DFT results

IrHf2 (I4/mmm), (001) face, 10.4 Å thin film; MVS; work function 4.30 eV
Zr5RuFe4 (P4/mmm), (110) surface, 6.7 Å film; PBEsol; work function 4.21 eV
Ti2ZrHfN4 (R-3m), (11-20) face, 6.2 Å thin film; r2SCAN; work function 2.99 eV
CoPt2Ni3 (P3m1), (11-20) surface, 5.3 Å film; r2SCAN; work function 4.70 eV
CoNi2Sn4 (C2/m), (001) surface, 10.0 Å film; HSEsol+SOC; work function 4.21 eV
CoFe4 (Fmmm), (010) face, 7.9 Å thin film; optB88-vdW; work function 4.73 eV
Pt2CuIn (I4/mmm), (100) surface, 8.1 Å film; PBEsol; work function 4.82 eV
PdSe2 (Pa-3), (010) surface, 6.0 Å film; optB88-vdW (remark: doubtful); work function 5.20 eV; vs measured: PdSe2 (puckered pentagonal layered, Pbca): work function = 4.88 eV (film, 20 layers, Kelvin probe force microscopy)
RhNi3 (Pm-3m), (111) surface, 4.1 Å film; HSEsol; work function 4.77 eV
Mn2CrCGe (I4/mcm), (100) surface, 10.4 Å film; vdW-DF; work function 3.49 eV
Ni7Ti5 (P-3m1), (10-10) face, 8.2 Å thin film; PBEsol; work function 4.22 eV
rock salt americium monophosphide, (001) face, 11.3 Å thin film; r2SCAN; work function 3.85 eV